Simulation summary

GaCo₂CrC (P4/mmm) was studied in DFT (r2SCAN), where its lattice parameter a equals 3.768 Å, its c-axis length equals 3.818 Å, its density equals 7.707 g cm⁻³, its average nearest-neighbor distance equals 2.045 Å and its average bond length from Co to its 2 closest atoms equals 1.884 Å.

Within DFT (r2SCAN), Ti2Al3 (P4/m) is found to have a lattice parameter a of 6.291 Å, a c-axis length of 4.017 Å, a density of 3.691 g cm⁻³ and an average nearest-neighbor distance of 2.709 Å.

Ir2CuZn (P4mm) was studied in DFT (r2SCAN), where its lattice parameter a equals 2.720 Å, its c-axis length equals 7.261 Å, its density equals 15.87 g cm⁻³, its average nearest-neighbor distance equals 2.619 Å, its shortest Cu–neighbor distance in the first coordination shell equals 2.584 Å and its maximum first-shell bond length around copper equals 2.720 Å.

Within DFT (PBEsol), HgMgO₂ (R-3m) is found to have a lattice parameter a of 3.200 Å, a c-axis length of 17.98 Å, a density of 8.026 g cm⁻³ and an average nearest-neighbor distance of 2.006 Å.

Within DFT (r2SCAN), Ti (P6/mmm) (uniaxial strain ∥ [0001]: -1.5%) is found to have a lattice parameter a of 4.580 Å, a c-axis length of 2.782 Å, a density of 4.718 g cm⁻³, an average nearest-neighbor distance of 2.690 Å, a shortest Ti–neighbor distance in the first coordination shell of 2.644 Å and a maximum first-shell bond length around titanium of 2.988 Å. In experiments on unstrained Ti (P63/mmc), the density is 4.5 g/cm³ (wire). In experiments on unstrained Ti (ω, P6/mmm), a = 4.625, c = 2.813 Å.

Within DFT (PBEsol), Mn₂As₂O₇ (C2/m) (remark: not the ground state) is found to have a lattice parameter a of 6.683 Å, a cell length b of 8.720 Å, a c-axis length of 4.835 Å, a density of 4.490 g cm⁻³, an average nearest-neighbor distance of 1.772 Å and an angle between the a and c axes of the conventional cell of 102.6 °. In the lab, it shows a = 6.744, b = 8.755, c = 4.803 Å (295 K, powder diffraction, on the paper's own axes).

CoGe₂ (Cmce) (biaxially strained by +1.5% in the (100) plane) was studied in DFT (r2SCAN), where its lattice parameter a equals 10.68 Å, its cell length b equals 5.687 Å, its c-axis length equals 5.690 Å, its density equals 7.851 g cm⁻³, its average nearest-neighbor distance equals 2.464 Å and its shortest Co–neighbor distance in the first coordination shell equals 2.455 Å. In the lab, unstrained CoGe2 (face-centered orthorhombic) shows a density of 7.5 g/cm³.

Within DFT (r2SCAN), CrAu₂O₂ (P-3m1) (biaxially strained by +0.5% in the (0001) plane) is found to have a lattice parameter a of 2.941 Å, a c-axis length of 8.787 Å, a density of 12.06 g cm⁻³, an average nearest-neighbor distance of 2.083 Å, a shortest O–neighbor distance in the first coordination shell of 1.964 Å and a maximum first-shell bond length around oxygen of 1.964 Å.

Within DFT (r2SCAN), RuTiSr₂O₆ (I4/m) (at 20 gigapascals) is found to have a lattice parameter a of 5.356 Å, a c-axis length of 7.661 Å, a density of 6.349 g cm⁻³, an average nearest-neighbor distance of 2.027 Å, a shortest Ti–neighbor distance in the first coordination shell of 1.894 Å and a maximum first-shell bond length around titanium of 1.902 Å.

Within DFT (r2SCAN), Zn₃Cd₂MgO₆ (P3m1) is found to have a lattice parameter a of 3.334 Å, a c-axis length of 16.45 Å, a density of 5.678 g cm⁻³ and an average nearest-neighbor distance of 1.994 Å.

Within r2SCAN+D3(BJ), SnPd₅Se₂ (I4/mmm) (biaxially strained by +1.5% in the (001) plane) is found to have a lattice parameter a of 4.039 Å, a c-axis length of 17.66 Å, a density of 9.320 g cm⁻³, an average nearest-neighbor distance of 2.572 Å, a shortest Pd–neighbor distance in the first coordination shell of 2.496 Å and a maximum first-shell bond length around palladium of 2.856 Å.

Within r2SCAN+D3(BJ), W3MoS3Se5 (P3m1) (-2% biaxial strain in the (0001) plane) is found to have a lattice parameter a of 3.182 Å, a c-axis length of 25.85 Å, a density of 8.341 g cm⁻³, an average nearest-neighbor distance of 2.454 Å, a shortest Se–neighbor distance in the first coordination shell of 2.502 Å and a maximum first-shell bond length around selenium of 2.514 Å.